DFT results

At the PBEsol level, a (110) film of tantalum(IV) carbide (~8 Å thick) (remark: doubtful) shows an average DOS within approximately ±0.2 eV of the Fermi level of 0.434 states/eV per atom. According to PBEsol, the (100) face of monoclinic SnGe [C2/m, No. 12] (16.1 Å thin film) has an average nearest-neighbor distance of 2.708 Å, a distance between the top and bottom atomic planes of the slab of 14.55 Å and a minimum atomic pair distance r_min of 2.589 Å. At the PBEsol level, Bi replacing Si (site 2 of 5) in trigonal SnSi₅C₆ [P3m1, No. 156] (1 of 20 replaced) (remark: doubtful) shows a net spin magnetic moment per cell of 0.232 μ_B and a largest on-site spin moment of 0.024 μ_B. At the rVV10 level, Re replacing Mo (site 1 of 3) in trigonal WMo₃S₄Te₄ [P3m1, No. 156] (1 of 9 replaced) shows a unit-cell edge length a of 3.404 Å, a unit-cell edge length c of 26.57 Å, an average of the 6 shortest interatomic distances from the doping site of 2.586 Å and a volumetric strain based on volume per atom of -0.076 %. At the PBEsol level, Pt2Mo-type MoNi2 [Immm] shows an average DOS within approximately ±0.2 eV of the Fermi level of 0.712 states/eV per atom and a mean magnitude of the group velocity on the Fermi surface of 3.825 10⁵ m/s. At the HSE06 level, trigonal BaSr₂Ti₃O₉ [P-3m1, No. 164] (remark: doubtful: it includes the strain energy of another functional's geometry) shows an energy of mixing ΔE_mix (reference states: BaTiO₃ and SrTiO₃, both in space group Pm-3m) of 4.238 meV/atom. According to PW91, the (010) face of orthorhombic TaMo₅ [Cmmm, No. 65] (6.7 Å thin film) has an E_vac − EF of 4.41 eV. According to r²SCAN+D3(BJ)-ATM, monoclinic Mg₂GeSiN₄ [P2₁, No. 4] has a directional harmonic mean hole mass ⟨1/mh*⟩⁻¹ of 1.614 mₑ. At the PBE level, Zn replacing Ga (next to 3 As and 1 Sb) in trigonal Ga₃AsSb₂ [P3m1, No. 156] (1 of 12 replaced) (remark: doubtful: it includes the strain energy of another functional's geometry) shows an energy of substitution of 0.26 eV. At the PBEsol level, a neutral H vacancy defect (2-fold site) in tetragonal K₂PdH₄ [I4/mmm, No. 139] (supercell size: 35 atoms) shows an average outward relaxation of the first-neighbor shell around the defect of 0.109 Å and a largest atomic shift in the host crystal of 0.155 Å. At the PBEsol level, Mg substituting for Al in B2 AlPd [Pm-3m] (1 in 16) shows a unit-cell edge length a of 3.048 Å, an average of the 8 shortest interatomic distances from the doping site of 2.702 Å and a volumetric strain based on volume per atom of 0.545 %. At the PBEsol level, the (100) surface of rutile CrO2 [P42/mnm] (4.4 Å film) shows a net magnetization of 0.67 μB/atom. According to PET-MAD-S 1.6 (machine-learned potential), the (11-20) face of rhombohedral Zr₃NbC₄ [R-3m, No. 166] (6.6 Å thin film) has an E_surf of 3.33 J/m^2. According to vdW-DF-C09, monoclinic InScO₃ [C2/m, No. 12] (remark: doubtful: it includes the strain energy of another functional's geometry) has a heat of formation of -2.74 eV/atom. At the PBE level, the (001) face of orthorhombic indium metal [Cmce, No. 64] (12.6 Å thin film) (remark: doubtful: it includes the strain energy of another functional's geometry) shows an E_surf of 0.29 J/m^2. In the lab, In (I4/mmm) shows a mean surface energy of 0.63 J/m² (generally measured just below the melting point). At the PBE level, Au3Al2GaTe6 [Cm] (remark: doubtful: it includes the strain energy of another functional's geometry) shows an energy of mixing ΔE_mix (reference states: AuGaTe₂ and AuAlTe₂, both in space group R3m) of -3.573 meV/atom. At the PBEsol level, monoclinic Mg₂SnGeO₆ [Cm, No. 8] (remark: doubtful: the cell and its end members may not have kept one structure) shows an energy of mixing ΔE_mix (reference states: MgGeO₃ and MgSnO₃, both in space group Cm) of 9.244 meV/atom. According to PBE, orthorhombic InHClF [Pmmm, No. 47] has an energy of mixing ΔE_mix (reference states: InHF₂ and InHCl₂, both in space group P4/mmm) of 2.889 meV/atom. At the PBE0@PBE level, trigonal lanthanum yttriate [P3m1, No. 156] shows a calculated band-gap energy of 6.67 eV. According to PW91, the (001) surface of Ta3N5 [Cmcm] (10.3 Å film) (remark: doubtful: it includes the strain energy of another functional's geometry) has an E_surf of 1.67 J/m^2. According to PBEsol, the (010) face of monoclinic NiCu₃ [C2/m, No. 12] (7.5 Å thin film) has an E_vac − EF of 4.54 eV. According to PBE+D3(BJ), monoclinic Hf₃SSe₃Te₂ [Cm, No. 8] has a mean atomic volume of 25.5 A^3/atom. At the optB88-vdW level, NbMoSe2Te2 [P-6m2] (remark: doubtful) shows an average DOS within approximately ±0.4 eV of the Fermi level of 0.495 states/eV per atom. According to PBE+D3(BJ), MoSeTe [P63mc] has a heat of formation of -0.45 eV/atom. At the PBEsol level, a neutral Al-on-In antisite (site 3 of 3) in trigonal In₃Ga₂AlP₆ [P3m1, No. 156] (supercell size: 36 atoms) shows an average outward relaxation of the first-neighbor shell around the defect of -0.135 Å and a largest atomic shift in the host crystal of 0.151 Å. At the PBEsol level, orthorhombic FeCo₂Pt [Pmmm, No. 47] shows a heat of formation of -0.03 eV/atom. At the revPBE+D3(BJ) level, the (100) surface of orthorhombic ZnGeN2 [Pna21] (10.9 Å film) shows an electron affinity χ of 4.26 eV. At the r2SCAN level, a neutral interstitial C atom in orthorhombic ZrTiSi₄ [F222, No. 22] (supercell size: 36 atoms) shows an average DOS within approximately ±0.4 eV of the Fermi level of 0.290 states/eV per atom. According to r2SCAN, the (010) surface of PbSnS2 [Amm2] (6.1 Å film) has an electron affinity χ of 3.93 eV. At the LDA level, a neutral Al-on-As antisite (site 1 of 3) in monoclinic Al₂Ga₂PAs₃ [Pm, No. 6] (supercell size: 32 atoms) (remark: doubtful: the moment doesn't fit the electron count, so bands are partly filled on this k-mesh) shows a calculated widest DOS gap near the Fermi level EF of 0.443 eV and a calculated ε(lowest unoccupied) − ε(highest occupied) of 0.000 eV. At the PBE level, the (110) face of orthorhombic BaSrPt₂Sb₆ [Amm2, No. 38] (5.3 Å thin film) shows an ionisation energy of 3.56 eV. According to LDA, Na2Te [Fm-3m] has a mean atomic volume of 30.0 A^3/atom. In the lab, it shows a volume of 32.60 Å³/atom (diffraction).